First-principles data

Ta3CN2 (Pmm2), neutral Ta vacancy (site 3 of 4), 24-atom cell, from the pure elements / SevenNet-l3i5 (machine-learned potential) / ΔEf: 4.38 eV
Al₁₀InYN₁₂ (P1̄) / LAK / E_form: -1.13 eV per atom
Ga₃AlSbAs₃ (R3m) / r2SCAN meta-GGA (remark: doubtful: it includes the strain energy of another functional's geometry) / mixing energy relative to Al₄SbAs₃ and Ga₄SbAs₃ in the P4̄3m structure: 1.810 meV atom⁻¹
Zn₃CdMg₂O₆ (C2) / B3LYP / calculated bandgap: 3.10 eV
RuVO4 (Cmmm), (010) surface, 9.9 Å film / DFT (PBEsol) / density of electronic states g(E) within roughly 0.2 eV on either side of the Fermi level: 0.710 states/eV per atom
Ni₃Hf (R3̄m), (0001)-oriented surface, film 19.0 angstroms in thickness / DFT (PBEsol) / density of electronic states g(E) within roughly 0.2 eV on either side of the Fermi level: 0.249 states/eV per atom
LiCuO (I4/mmm), (100) surface, 8.5 Å film / DFT (PBEsol) / calculated bandgap: 0.00 eV
BiLi₂AsO₆ (R3), As-site Sn (Sn_As), 1 of 4 replaced / DFT (PBE) / calculated largest gap near EF: 1.688 eV / calculated energy of the lowest unoccupied state relative to the highest occupied state: 0.000 eV
Si₃CO₈ (C2), Si-site In (In_Si) (site 2 of 2), 1 of 12 replaced / DFT (PBEsol) / substitution energy E_sub: 6.48 eV
VS₂ (P3̄m1), 2D form, 4 ML / PBE+D3(BJ) / average nearest-neighbour interatomic distance: 2.331 Å / thickness between the outermost atoms: 19.83 Å / mean interlayer distance: 5.625 Å
MoOSe (P2₁3), (001)-oriented surface, film 5.6 angstroms in thickness / DFT (PBE) (remark: doubtful: it includes the strain energy of another functional's geometry) / specific surface energy: -0.28 J m-2
PbSnBa₂O₆ (I4/m), (100)-oriented surface, film 5.9 angstroms in thickness / r2SCAN meta-GGA / electron affinity: 3.94 eV
SnSi₅Ge₆ (Pm), neutral Si-on-Ge antisite (Si_Ge) (site 6 of 6), vs. pure elements, 24 atoms/cell / revPBE (remark: doubtful: it includes the strain energy of another functional's geometry) / ΔEf: -0.10 eV
orthorhombic tridymite (SiO2) (C2221), (110) surface, 4.4 Å film / PBE0@PBE / ionisation energy: 10.14 eV; vs expt.: SiO2 (amorphous): ionisation energy = 9.4 eV
BiSbTe3 (P2/m), sheet, 1 layer / DFT-LDA / calculated bandgap: 0.85 eV
D03 NiFe₃, neutral Fe-site vacancy (V_Fe) (next to 4 Fe and 4 Ni), cell size N_atoms = 32 / DFT (PBEsol) / density of electronic states g(E) within roughly 0.4 eV on either side of the Fermi level: 1.064 states/eV per atom / spin polarization near the Fermi level: -44.36 % / total magnetization of the cell: 65.31 μB / largest local spin magnetic moment μ_spin: 2.668 μB
AlRu (P2₁3) / DFT-LDA / E_form: -0.45 eV per atom; vs expt.: AlRu (Pm-3m): formation enthalpy = -124 kJ/mol (give or take 0.017, by direct synthesis calorimetry)
HfSn3Se2S6, sheet / DFT (PBE) / ionisation energy: 6.37 eV
MnP-type PdGe (Pnma), (001) surface, 6.3 Å film / DFT (PBE) / density of electronic states g(E) within roughly 0.2 eV on either side of the Fermi level: 0.519 states/eV per atom
In₃Ag₂Au₃Pd₄ (Imm2), (010)-oriented surface, film 12.6 angstroms in thickness / vdW-DF-cx (remark: doubtful: it includes the strain energy of another functional's geometry) / specific surface energy: 1.46 J m-2
clinosafflorite (CoAs₂), (010)-oriented surface, film 5.8 angstroms in thickness / SevenNet-l3i5 (machine-learned potential) / specific surface energy: 1.06 J m-2
InScAl₂N₄ (R3m), In-site Hg (Hg_In), 1 of 4 replaced / DFT (PBEsol) / length of lattice vector a: 3.062 Å / c-axis length: 30.16 Å / mean dopant–neighbour distance over the 6 closest atoms: 2.364 Å / relative change in mean atomic volume: 0.900 %
2H-WS₂, W-site Nb (Nb_W), 1 of 8 replaced / MACE-MPA-0 (machine-learned potential) (remark: doubtful: it includes the strain energy of another functional's geometry) / substitution energy E_sub: -0.12 eV
Sn₂HfS₄Se₂, neutral Se-on-S antisite (Se_S) (site 3 of 4) in a sheet, cell size N_atoms = 27 / DFT (PBE) (remark: doubtful) / electron affinity: 5.66 eV
ordered CdSe₀.₂Te₀.₈ (R3m), (010)-oriented surface, film 6.8 angstroms in thickness / DFT-LDA / electron affinity: 4.12 eV
HfSSe (P3m1), 2D form, 2 ML / optB88-vdW (remark: doubtful) / electron affinity: 5.28 eV
orthorhombic NiGe, (100)-oriented surface, film 5.4 angstroms in thickness / DFT (PBEsol) / density of electronic states g(E) within roughly 0.2 eV on either side of the Fermi level: 0.684 states/eV per atom
ordered Mg₀.₈Cd₀.₂Se (R3m) / PET-MAD-S 1.6 (machine-learned potential) / bulk elastic modulus: 48 GPa
Bi2Se3 (Pnma), (100) surface, 17.5 Å film / DFT-LDA / specific surface energy: 0.23 J m-2
KAg2PS4 (I-42m) / DFT (PBEsol) / length of lattice vector a: 6.504 Å / c-axis length: 8.278 Å; vs expt.: a = 6.598, c = 8.155 Å (single crystal, 293 K, single-crystal X-ray diffraction)
W4S7Se (P3m1), Cl substituting for S (site 2 of 7), 14.3% Cl / GFN1-xTB (tight binding) / calculated energy of the lowest unoccupied state relative to the highest occupied state: 0.000 eV
InSc₂Y₃N₆ (Cm) / PW91 (remark: doubtful: it includes the strain energy of another functional's geometry) / mixing energy relative to Sc₅InN₆ and Y₅InN₆ in the C2/m structure: 41.27 meV atom⁻¹